Computed values

TiPdIrAu (I-4m2) / revTPSS (remark: doubtful: it includes the strain energy of another functional's geometry) / E_form -0.47 eV/atom
Au₂BaO₄ (I4₁/a) / HISS+SOC / volume per atom 15.1 Å^3/atom; vs experimental value: volume = 15.14 Å³/atom (diffraction)
Co₃Ni₂Cu (P4/mmm), keeping the PtNi₂Co₃ lattice / PBEsol+SOC / DOS within ~0.2 eV of E_F 1.339 states/eV per atom / maximum atom-resolved spin moment 1.761 μB / maximum absolute local orbital moment 0.107 μB
NaIBr2 (C2/m) / PBEsol / length of lattice vector a 7.947 Å / b-axis length 4.589 Å / c lattice constant 8.562 Å / crystallographic density D_x 3.464 g/cc / avg. NN distance r_NN 2.775 Å / average distance d_avg from Na to the 6 nearest atoms 2.980 Å